- 14H-SiC, +1.5% biaxial strain in the (10-10) plane: EDIP (force field) energy relative to the unstrained cell 6.990 meV/atom, mean in-plane stress, positive in tension 7.062 GPa
- rhombohedral double perovskite Ba2BiTaO6, +0.8% biaxial strain in the (0001) plane: PBEsol (remark: without LO-TO splitting) highest zone-center phonon frequency 751 cm⁻¹
- bromargyrite (AgBr): HSE03 calculated band gap 1.81 eV [experiment: band gap = 2.69 eV (an indirect gap, at 4.2 K, by optical absorption, on a pure crystal)]
- ZnHgI4 [P-4m2, tetragonal], -0.8% uniaxial strain along [100]: SevenNet-0+D3(BJ) (machine-learned potential) volume 37.7 Å³ per atom
- SrNi4As6 [C2/c]: PBE lattice constant a 8.382 Å, lattice constant b 8.041 Å, lattice constant c 11.41 Å, β of the conventional cell 91.50 °
- CaLa2Ti [P-3m1, trigonal], on the lattice of CaLa2Zr: optB88-vdW density of states within about 0.2 eV of the Fermi level 1.470 states/eV per atom, mean Fermi velocity 2.352 10⁵ m/s
- ScGa2AlN4 [P-42m, tetragonal]: PBEsol static dielectric constant 10.9
- La2AuAgAl6 [P4mm, tetragonal]: PET-OMAD-S (machine-learned potential) lowest optical phonon at the zone centre (negative if imaginary) 60.10 cm⁻¹